DFT results

| compound | symmetry | system | functional | atomic volume [Å³/atom] | experiment |
|---|---|---|---|---|---|
| Ni2MnSb | Pm-3m | - | GGA-PBEsol | 13.8 | Ni2MnSb (Fm-3m): volume = 13.50 Å³/atom (diffraction) |
| Mg2CdZnTe4 | I-42m | - | r²SCAN | 32.7 | - |
| Y3Sc2Ga2N7 | I4/mmm | - | r²SCAN | 12.6 | - |
| Sn9Si7 | P3m1 | (0001) plane strained biaxially by +1.5% | GGA-PBEsol | 28.3 | - |
| alpha-perfluoromethane | - | - | rVV10 | 12.6 | volume = 13.28 Å³/atom (diffraction) |
| C9H3BCl4F2N2 | P-1 | at p = 1.5 GPa | r2SCAN+D4 | 12.3 | C9H3BCl4F2N2 (P-1) at ambient pressure: volume = 13.74 Å³/atom (90 K, diffraction) |
| InSbS2 | R3m | - | r2SCAN+rVV10 | 25.6 | - |
| zinc monosulfide (ZnS) | P6_3mc | at p = 5 GPa | HSE | 18.8 | ZnS (8-layer polytype, P63mc) at ambient pressure: volume = 19.71 Å³/atom (diffraction) |
| Nb3MoN4 | P-6m2 | (0001) plane strained biaxially by +1% | GGA-PBEsol | 10.4 | - |
| bismuth orthoniobate (BiNbO4) | Cmc2_1 | (001) plane strained biaxially by -1.5% | MACE-MPA-0 (machine-learned potential) | 14.3 | unstrained BiNbO4 (P-1): volume = 13.55 Å³/atom (diffraction) |
| Nb4InSnC2 | P-6m2 | - | GGA-PBEsol | 15.5 | - |
| Zr2S | P6_3/mmc | - | PET-MAD-S 1.6 (machine-learned potential) | 20.4 | - |
| W4GaTe4Se4 | F-43m | - | GGA-PBEsol | 22.8 | - |
| AgInSn | F-43m | - | r²SCAN | 25.9 | - |
| Mg7In | P-6m2 | - | LDA | 21.6 | - |
| Mn2Ga5 | P4/mbm | - | GGA-PBEsol | 14.3 | volume = 15.19 Å³/atom (293 K, diffraction) |